Computed values

compound & space group & system & theory & remark & result & observed \\
\hline
BiAuCs$_{2}$ & No. 67 & - & DFT-HSE06 & - & calculated minimum direct band gap 1.29 eV; bandgap calculated with spin–orbit coupling (SOC) 1.18 eV & - \\
NiNa$_{2}$H$_{6}$ & No. 225 & - & DFT-HSE06 & - & calculated minimum direct band gap 4.89 eV & - \\
Au$_{3}$Ag$_{13}$Te$_{6}$S$_{2}$ & No. 155 & NM calculation & r²SCAN+rVV10 & - & calculated minimum direct band gap 0.41 eV & - \\
IrInFeS$_{5}$ & No. 10 & - & HSE06+D3 & - & calculated minimum direct band gap 1.27 eV; D$_{calc}$ 5.81 g/cm³ & - \\
AlN$_{9}$ & No. 221 & - & DFT-HSE06 & - & calculated minimum direct band gap 5.19 eV & - \\
NbScF$_{7}$ & No. 69 & - & r²SCAN+rVV10 & - & calculated minimum direct band gap 2.76 eV & - \\
orthorhombic GeSe & - & - & r²SCAN+rVV10 & - & calculated minimum direct band gap 0.09 eV & smallest direct gap 1.21 eV (orthorhombic layered, 300 K, photoreflectance) \\
NbTa$_{2}$O$_{8}$ & No. 2 & - & DFT-HSE06 & - & calculated minimum direct band gap 4.08 eV & - \\
MnAs$_{2}$O$_{4}$ & No. 135 & - & HSEsol & - & calculated minimum direct band gap 3.21 eV; D$_{calc}$ 4.33 g/cm³; energy above the convex hull of competing phases 25 meV atom⁻¹ & - \\
ScAg$_{3}$GeO$_{5}$ & No. 12 & - & DFT-r2SCAN & - & calculated minimum direct band gap 0.82 eV & - \\
MgBe2AlP3 & P63mc & - & DFT-r2SCAN & - & calculated minimum direct band gap 2.18 eV & - \\
Al$_{12}$O$_{17}$ & No. 63 & - & DFT-HSE06 & - & calculated minimum direct band gap 3.30 eV; D$_{calc}$ 3.21 g/cm³ & - \\
CaCdVO3Te & P1 & - & DFT-r2SCAN & - & calculated minimum direct band gap 0.42 eV & - \\
AlO(NO3) & Pca21 & - & r²SCAN+rVV10 & - & calculated minimum direct band gap 4.40 eV & - \\
TiAl$_{2}$Mn$_{5}$K$_{3}$O$_{16}$ & No. 1 & - & DFT-HSE06 & - & calculated minimum direct band gap 2.60 eV & - \\
Ge-III & - & - & DFT-HSE06 & - & calculated minimum direct band gap 0.96 eV & - \\
MgLi$_{4}$Cs$_{6}$As$_{28}$ & No. 227 & - & DFT-HSE06 & - & calculated minimum direct band gap 1.60 eV; D$_{calc}$ 2.74 g/cm³ & - \\
TaMgLaCaO$_{6}$ & No. 7 & - & DFT-r2SCAN & - & calculated minimum direct band gap 4.72 eV & - \\
K2TbNb5O15 & P4/mbm & - & DFT-HSE06 & 4f levels left out & calculated minimum direct band gap 3.71 eV & - \\
TiGa$_{2}$BaO$_{6}$ & No. 160 & NM calculation & DFT-r2SCAN & - & calculated minimum direct band gap 2.82 eV & - \\
Co$_{3}$CdS$_{4}$ & No. 156 & - & DFT-HSE06 & - & calculated minimum direct band gap 2.73 eV & - \\
BaCsSi$_{2}$NH$_{6}$F$_{22}$ & No. 1 & - & DFT-HSE06 & - & calculated minimum direct band gap 6.92 eV & - \\
AlBO$_{3}$ & No. 15 & - & DFT-HSE06 & - & calculated minimum direct band gap 8.53 eV & - \\
Fe$_{2}$S$_{3}$ & No. 36 & - & DFT-HSE06 & - & calculated minimum direct band gap 1.79 eV & - \\